Calculated properties

Formula & Symmetry & Case & Theory & Remark & Result & measured \\
\hline
In & Cmce & - & GGA-PBEsol & - & mean NN distance 2.840 Å; lattice parameter a 5.165 Å; b-axis lattice constant 8.699 Å; unit-cell parameter c 5.044 Å; mean In-site bond distance (CN = 7) 3.051 Å & - \\
GeSi₂O₆ & #21 & at 3 gigapascals & GLLB-SC & - & calculated direct gap E_g,dir 8.274 eV & - \\
Al₃Ga₃AsP₅ & #1 & - & GGA-PBE & - & heat of formation -0.5 eV atom⁻¹ & - \\
ordered Si₀.₅Ge₀.₅ & #156 & - & DFT-LDA & without LO-TO splitting & highest-frequency Γ mode without LO–TO splitting 480 cm-1 & Si0.5Ge0.5 (diamond-type random alloy, Fd-3m): highest zone-centre phonon = 490 cm⁻¹ (film, 300 K, Raman scattering) \\
AlB₃N₄ & #6 & [100] axis strained uniaxially by +1% & GFN1-xTB (tight binding) & - & volume per atom 8 Å^3/atom & - \\
CoW₅ & #65 & at 5 gigapascals & GGA-PBEsol & - & lattice parameter a 3.152 Å; b-axis lattice constant 12.93 Å; unit-cell parameter c 4.334 Å; theoretical density 18.39 g cm⁻³; mean NN distance 2.635 Å; distance from tungsten to the closest atom in its first coordination shell 2.633 Å & - \\
low cristobalite (SiO₂) & - & [001] axis strained uniaxially by +2% & SevenNet-l3i5 (machine-learned potential) & without LO-TO splitting & highest-frequency Γ mode without LO–TO splitting 1183 cm-1 & unstrained SiO2 (P41212): highest zone-centre phonon = 1196 cm⁻¹ (powder, infrared spectroscopy) \\
Ge3Sb2S3Te3 & Cm & -0.75% biaxial strain in the (100) plane & SevenNet-l3i5 (machine-learned potential) & - & volume per atom 28 Å^3/atom & - \\
Zn₂CdCaO₄ & #38 & - & WC & - & calculated electronic band gap 0.8 eV & - \\
cubic SnCaO₃ & - & - & WC & - & calculated electronic band gap 1.1 eV & SnCaO3 (orthorhombic perovskite, Pnma): band gap = 4.4 eV \\
ordered In₀.₅Ga₀.₂₅Al₀.₂₅N & #8 & [100] axis strained uniaxially by +2.25% & GGA-PBE & - & lattice parameter a 12.64 Å; b-axis lattice constant 3.347 Å; unit-cell parameter c 5.871 Å; theoretical density 5.825 g cm⁻³; mean NN distance 1.996 Å; distance from nitrogen to the closest atom in its first coordination shell 1.935 Å & - \\
CrTa₂Si₆ & #21 & - & GGA-PBE & - & volume per atom 14 Å^3/atom & - \\
TaS₂ & - & ultrathin sheet, biaxial in-plane strain ε = -1.2% & GGA-PBEsol & - & mean NN distance 2.451 Å; thickness between the outermost atoms 3.143 Å; distance from sulfur to the closest atom in its first coordination shell 2.451 Å; longest S bond length in the first coordination shell 2.451 Å & - \\
ordered Mg₀.₃₇₅Zn₀.₆₂₅O & #6 & +2% axial strain along [001] at fixed cross-section & GGA-PBE & - & CBM effective mass 0.23 m_0 & - \\
TlF & - & ultrathin sheet & GLLB-SC & doubtful & directionally averaged hole effective mass (harmonic mean) 2.014 m_0 & - \\
GaInO₃ & #8 & - & HSE06@PBE & - & calculated direct gap E_g,dir 3.120 eV & GaInO3 (β-Ga2O3 type, C2/m): band gap = 3.3 eV (approximate) \\